Simulation summary

Q: What does PET-OMat-S (machine-learned potential) give for thortveitite-type Mg2As2O7 (ε_[100] = +2%, uniaxial)?
A: The volume is 12.4 Å³/atom.
Experimentally, unstrained Mg2As2O7 (C2/m) has a volume of 11.77 Å³/atom (diffraction).

Task: estimate the DFT (LDA) result for ordered Sr0.5Ca0.5ReBi2 (P4mm, tetragonal).
Answer: volume 25.2 Å³/atom

Q: What does DFT-r2SCAN give for Hf2CN (Pmmm, orthorhombic)?
A: The volume is 11.9 Å³/atom.

Task: estimate the DFT (LDA) result for a free-standing 2D crystal of BiSbTe3 (biaxially strained in plane by +0.8%).
Answer: electron affinity 4.69 eV

Q: What does DFT-PBEsol give for ordered Sn0.25Si0.75 (R3m, rhombohedral)?
A: The elastic constant C44 is 41.70 GPa.

Q: What does DFT (LDA) give for SnGe3 (P3m1) (+1.6% biaxial strain in the (0001) plane, other dimensions held)?
A: The density of states within about 0.2 eV of the Fermi level is 0.063 states/eV per atom, the energy relative to the unstrained cell is 5.955 meV/atom and the mean in-plane stress, positive in tension is 2.369 GPa.

Task: estimate the DFT (LDA) result for the magnesium cadmium zinc oxide Mg3CdZn2O6 (Cm, monoclinic) (remark: doubtful).
Answer: hole mass (harmonic mean over directions) 0.860 m_e

Task: estimate the PBE+D3(BJ) result for SnPd2Te4Se2 (P3m1, trigonal) (cell parameters taken from TiPd2Te4Se2).
Answer: calculated band gap 0.00 eV

Q: What does PET-OMAD-S (machine-learned potential) give for the Ag-Al compound Ag3Al5 (P4/mmm, tetragonal) ((001) in-plane biaxial strain of +2%)?
A: The volume is 16.7 Å³/atom.

Q: What does rev-vdW-DF2 give for α-Sn (Fd-3m, cubic)?
A: The shear modulus (Hill average) is 19.82 GPa, the Young's modulus (Hill average) is 49.65 GPa, the elastic constant C11 is 52.07 GPa, the elastic constant C12 is 24.16 GPa, the elastic constant C44 is 25.07 GPa and the Poisson's ratio (Hill average) is 0.253.
When it is measured, the C11 is 70 GPa (inelastic neutron scattering data), the C12 is 29.3 GPa (gray tin, 300 K) and the C44 is 36.2 GPa (semiconducting form). When Sn (I41/amd) is measured, the shear modulus is 18.4 GPa (cast) and the Young's modulus is 45 GPa (approximate). When Sn (beta (white tin), I41/amd) is measured, the Poisson's ratio is 0.33.

Task: estimate the MACE-MPA-0 (machine-learned potential) result for orthorhombic BaTiO3 (ε_[100] = +3%, uniaxial).
Answer: energy relative to the unstrained cell 6.000 meV/atom and uniaxial stress, positive in tension 4.752 GPa

Q: What does SevenNet-l3i5+D3(BJ) (machine-learned potential) give for Ca2TiSiO6 (P4/mmm, tetragonal)?
A: The elastic constant C44 is 123.8 GPa, the Poisson's ratio (Hill average) is 0.263, the longitudinal speed of sound in a polycrystal is 9.614 km/s, the transverse speed of sound in a polycrystal is 5.449 km/s and the elastic Debye temperature is 825.9 K.

Q: What does DFT-PBE give for MgCdSn2O6 (Cm) (-1% uniaxial strain along [100]) (remark: doubtful)?
A: The hole mass (harmonic mean over directions) is 5.005 m_e.

Q: What does RPBE give for the potassium lanthanum titanium oxide KLaTi2O6 (Amm2, orthorhombic) ((001) in-plane biaxial strain of +1%)?
A: The energy relative to the unstrained cell is 2.055 meV/atom and the mean in-plane stress, positive in tension is 2.888 GPa.

Q: What does DFT-PBE give for Pb4C3Ge (P-43m) (+1.5% uniaxial strain along [110], other dimensions held)?
A: The mean distance to the nearest neighbour is 2.421 Å, the shortest distance from Ge to its first shell of neighbours is 2.624 Å and the longest distance from Ge to its first shell of neighbours is 2.629 Å.

Task: estimate the DFT-PBE result for the barium lead titanium oxide BaPbTi2O6 (Pmm2, orthorhombic) (+4.5% [001]/[010] shear strain) (remark: doubtful).
Answer: hole mass (harmonic mean over directions) 1.067 m_e

Task: estimate the DFT-PBEsol result for Ga4NPAs2 (Ama2, orthorhombic).
Answer: volume 18.6 Å³/atom

Q: What does PET-OMat-S (machine-learned potential) give for ordered Ge0.25Si0.75 (R3m, rhombohedral)?
A: The lowest optical phonon at the zone centre (negative if imaginary) is 95.04 cm⁻¹.

Q: What does PET-MAD-S 1.6 (machine-learned potential) give for the cesium sulfide Cs2S3 (Cmc2_1, orthorhombic)?
A: The formation energy is -1.03 eV/atom.

Q: What does PET-OMAD-S (machine-learned potential) give for cubic BaSnO3 (Pm-3m) (+2% biaxial strain in the (111) plane)?
A: The volume is 14.4 Å³/atom.
Measurements on unstrained BaSnO3 (Pm-3m) find a volume of 13.87 Å³/atom (diffraction).

Q: What does DFT-PBEsol give for the lead tin telluride PbSn4Te5 (I4/mmm, tetragonal) (ε_[100] = +2%, uniaxial)?
A: The calculated band gap is 0.00 eV.

Task: estimate the DFT (LDA) result for hexagonal CdSe.
Answer: volume 27.5 Å³/atom
Experimentally, CdSe (P63mc) has a volume of 28.05 Å³/atom (diffraction).

Q: What does r2SCAN+D4 give for the lanthanum aluminum oxide LaAlO3 (Imma, orthorhombic) ((001) in-plane biaxial strain of +3.6%)?
A: The energy relative to the unstrained cell is 35.30 meV/atom and the mean in-plane stress, positive in tension is 14.09 GPa.

Task: estimate the GFN1-xTB (tight binding) result for NbTiS4 (P-6m2).
Answer: density of states within about 0.2 eV of the Fermi level 1.034 states/eV per atom